At the r²SCAN+rVV10 level, TaMnIrNi (Pmmm) (lattice parameters set to VMnIrNi values) shows a calculated band gap E_g of 0.0 eV.

According to LDA, AgAuIn2Bi2 (F222) has a calculated band gap E_g of 0.0 eV.

At the r²SCAN+D3(BJ)-ATM level, CdHgSeTe (Pmm2) (remark: doubtful: the gap is so narrow that the bands may be crossed or inverted) shows a calculated band gap E_g of 0.1 eV.

Experimentally, unstrained MoO3 (orthorhombic alpha-MoO3, Pnma) has a band gap of 3.2 eV. According to PBE0+SOC, beta′-MoO3 (under +2.25% shear between [010] and [001]) has a calculated band gap E_g of 3.6 eV.

At the mTASK level, Mg3Mn2HgS6 (P3m1) (remark: not the ground state) shows a calculated band gap E_g of 2.2 eV.

At the TPSS level, RbKCl2 (Fm-3m) shows a calculated band gap E_g of 5.2 eV.

At the HSE06 level, primitive-mixed CuAu Cu2ZnSnS4 shows a calculated band gap E_g of 1.0 eV.

At the HSE06 level, V2CuAl (P4/mmm) shows a calculated band gap E_g of 0.0 eV.

According to HSE06, AuInTe2 (P1) (-0.8% biaxial strain in the (001) plane) has a calculated band gap E_g of 1.6 eV.

At the GGA-PBEsol level, Pb3HgSe2Te2 (P3m1) shows a calculated band gap E_g of 0.5 eV.

According to GGA-PBEsol, Ag2PbSe2Te (Cmc21) has a calculated band gap E_g of 0.0 eV.

According to evGW0@r²SCAN, KLiZnSe2 (I-4m2) has a calculated band gap E_g of 3.5 eV.

Experimentally, WP (Pnma) has a band gap of 0 eV (a metal, no gap). According to HSE12s, WP (P-6m2) has a calculated band gap E_g of 0.0 eV.

According to LDA, V3PdCu (I4mm) has a calculated band gap E_g of 0.0 eV.

At the HSE12+SOC level, VTiSiGe3 (C2) shows a calculated band gap E_g of 0.0 eV.

At the GGA-PBEsol level, ScTeH (P-6m2) shows a calculated band gap E_g of 0.4 eV.